Computed values

Compound & Space group & Case & Method & Remark & Result & experiment \\
\hline
W3Ag & Immm & (010) surface, 4.4 Å film & GGA-PBEsol & - & work function 4.50 eV & - \\
CaNd$_2$Ni$_4$Ga$_2$ & C2/m & - & r2SCAN+SOC & - & density of states within about 0.4 eV of the Fermi level 0.821 states/eV per atom; largest spin moment on one atom 2.877 μB; largest orbital moment on one atom, in size 0.526 μB & - \\
Hf$_2$RhAu$_3$ & P4mm & (110)-oriented surface, 4.9 Å slab & r2SCAN+SOC & doubtful & density of states within about 0.2 eV of the Fermi level 0.594 states/eV per atom & - \\
Mg$_3$V$_2$O$_8$ & R$\bar{3}$m & (0001)-oriented surface, 4.6 Å slab & HSE & - & calculated smallest direct gap 1.584 eV & bulk Mg3V2O8 (Cmce): optical gap = 3.85 eV (fundamental absorption boundary, optical absorption) \\
LuInO$_3$ & Pnma & (100)-oriented surface, 11.4 Å slab & vdW-DF2 & doubtful: it includes the strain energy of another functional's geometry & surface energy 1.26 J/m2 & - \\
MgMnAu$_2$ & Fm$\bar{3}$m & (110)-oriented surface, 4.5 Å slab & HSE & doubtful: it includes the strain energy of another functional's geometry & surface energy 0.94 J/m2 & - \\
Hf2Nb2CN3 & P4/mmm & neutral Nb-on-Hf antisite (next to 2 C and 4 N), 32-atom cell & r²SCAN & - & density of states within about 0.4 eV of the Fermi level 0.382 states/eV per atom & - \\
WMoSe$_2$Te$_2$ & Cm & 2D sheet, 1L & rVV10 & - & formation energy -0.20 eV/atom & - \\
IrCuAl$_2$ & Cmme & - & r²SCAN & - & volume 13.3 Å³/atom & - \\
PdIn & - & (001) thin film, ~10 Å thick, outermost In replaced by Al & HSE12s & - & work function 4.46 eV & - \\
PtPdNi2 & P4/mmm & - & GGA-PBEsol & - & density of states within about 0.4 eV of the Fermi level 1.523 states/eV per atom; spin polarisation near the Fermi level -43.79 %; largest spin moment on one atom 0.739 μB & - \\
Ti$_3$WZn$_2$ & P4/mmm & $\mathrm{Au_{Zn}}$ defect, substitution level 1/8 & SG4 & - & density of states within about 0.4 eV of the Fermi level 0.906 states/eV per atom & - \\
V$_2$O$_5$ & Cc & neutral $\mathrm{Vac_{O}}$ defect (site 5 of 5), cell size N$_{atoms}$ = 28 & r2SCAN+rVV10 & - & net spin moment of the cell 2 μB; largest spin moment on one atom 0.738 μB & - \\
RuNi2Cu2 & R-3m & (10-11) surface, 8.8 Å film & TM & - & density of states within about 0.2 eV of the Fermi level 1.158 states/eV per atom & - \\
HfAu$_5$Zn$_4$ & P4/mmm & (110)-oriented surface, 6.6 Å slab & r²SCAN & - & mean distance to the nearest neighbour 2.719 Å; distance between the film's outermost nuclei 4.851 Å; shortest distance between two atoms 2.647 Å & - \\
HfTiIr$_4$Ga$_2$ & Cmmm & - & PET-OMat-S (machine-learned potential) & - & transverse speed of sound in a polycrystal 2.366 km/s; elastic Debye temperature 318.3 K & - \\
Zr$_2$PdSi$_2$ & Immm & - & GGA-PBEsol & - & formation energy -1.02 eV/atom & - \\
beta-ZrSi & Cmcm & (100) surface, 7.5 Å film & r2SCAN+D3(BJ)-ATM & - & work function 4.00 eV & - \\
Ag4In4Te7Se & P1 & - & DFT-LDA & doubtful: it includes the strain energy of another functional's geometry & formation energy -0.08 eV/atom & - \\
Ti$_2$SnN & P6$_3$/mmc & (11$\bar{2}$0)-oriented surface, 4.7 Å slab & r2SCAN+SOC & - & density of states within about 0.2 eV of the Fermi level 0.721 states/eV per atom & - \\
AlB2-type TiB2 & P6/mmm & Pt substituting for Ti, 1 in 8 & r2SCAN+SOC & - & substitution energy 5.61 eV & - \\
Sc$_3$BC$_3$ & P4/mmm & - & HSE & - & calculated band gap 0.00 eV & - \\
Cu2Sb-type MnAlGe & P4/nmm & - & mBEEF & - & density of states within about 0.4 eV of the Fermi level 0.365 states/eV per atom; spin polarisation near the Fermi level 13.56 %; largest spin moment on one atom 2.272 μB & ordered moment = 1.4 μB (powder, for Mn, neutron diffraction) \\
KLa$_2$MnO$_5$ & Immm & - & HISS & - & volume 15.1 Å³/atom & - \\